Computed values

1. Ti2NF2Cl in No. 47: rSCAN calculated band-gap energy 0.00 eV
2. HfTaCN in No. 156: DFT (PBE) formation energy -1.09 eV per atom
3. LaMg2 intermetallic in No. 194, in the CaMg2 lattice: PBEsol+D3(BJ)+U electronic DOS in a window of about ±0.4 eV centered on the Fermi energy 1.102 states/eV per atom
4. PtCuAl2 intermetallic in No. 164: DFT (PBEsol) theoretical density 8.142 g/cm3, average nearest-neighbor distance ⟨d_NN⟩ 2.536 Å, a 3.805 Å, unit cell dimension c 5.085 Å, mean distance between the copper site and the 8 closest atoms 2.542 Å
5. cubic indium(III) nitride, biaxial ε_∥ = -1%, (001) plane: PBE+D3(BJ) mean atomic volume 15.9 Å^3/atom [experiment: unstrained InN (P63mc): volume 15.39 Å³/atom (diffraction)]
6. half-Heusler HfPtGe: PW91 C44 76.10 GPa, Poisson's ratio (Voigt–Reuss–Hill average) 0.325, aggregate compressional wave velocity V_P 4.287 km s⁻¹, v_t (polycrystal) 2.185 km s⁻¹, Debye temperature (elastic) 269.9 K
7. lutetium yttrium oxide LuYO3 in No. 156, [11-20] axis strained uniaxially by -1%: AM05 E_strain 0.244 meV atom⁻¹, uniaxial tensile stress (negative in compression) -0.576 GPa
8. ScZn2Te3H in P-6m2, on the lattice of ScZn2Te3F: DFT (PBEsol) electronic DOS in a window of about ±0.2 eV centered on the Fermi energy 0.154 states/eV per atom
9. Ag2TaSbO6 in No. 148: DFT (PBE) effective mass of electrons 0.29 m0
10. AuCuSn8 intermetallic in No. 21: DFT (PBEsol) (remark: doubtful) electronic DOS in a window of about ±0.2 eV centered on the Fermi energy 0.455 states/eV per atom
11. InBP2 in No. 115: PBEsol+D3(BJ) mean atomic volume 17.1 Å^3/atom
12. TiSi2O6 in No. 5, [010] axis strained uniaxially by +0.8%: DFT (PBEsol) (remark: doubtful) effective mass of electrons 5.33 m0
13. orthorhombic magnesium silicon nitride, biaxial ε_∥ = +3%, (010) plane: DFT (PBEsol) hole eff. mass (directional harmonic avg.) 1.488 m0, average of the two in-plane principal stresses (tension taken as positive) 8.617 GPa
14. Li6VMn2F18 in P321: DFT (r2SCAN) magnetic moment 0.26 μB per atom
15. WSSe, sheet, uniaxial Δa/a_0 = +4%, with a the shortest lattice vector: DFT (r2SCAN) EA 4.07 eV
16. BeCd4Se2Te3 in No. 8, [001] axis strained uniaxially by +2%: DFT (r2SCAN) calculated band-gap energy 1.02 eV